Simulation summary

calcium ruthenium silicide (CaRuSi) (space group #62)
functional: r2SCAN
V/N: 17.8 Å³/atom

iridium mercury boride (Ir4Hg2B3) (space group #38)
functional: r2SCAN+rVV10
V/N: 13.3 Å³/atom

zirconium phosphide (ZrP2) (space group #62)
functional: r2SCAN
V/N: 16.8 Å³/atom
measured: volume 16.69 Å³/atom (diffraction)

magnesium indium zirconium nitride (MgInZr4N3) (space group #156)
functional: r2SCAN
V/N: 15.8 Å³/atom

AlWReO8 (space group Cm)
functional: r2SCAN
V/N: 14.1 Å³/atom

marcasite-type NiSb2
functional: r2SCAN+rVV10
V/N: 20.9 Å³/atom
measured: volume 20.95 Å³/atom (diffraction)

thorium cobalt phosphide (ThCo2P2) (space group #139)
functional: r2SCAN
V/N: 15.1 Å³/atom

Mn-Ni-Cu compound MnNi2Cu2 (space group #139)
functional: PBEsol
V/N: 10.9 Å³/atom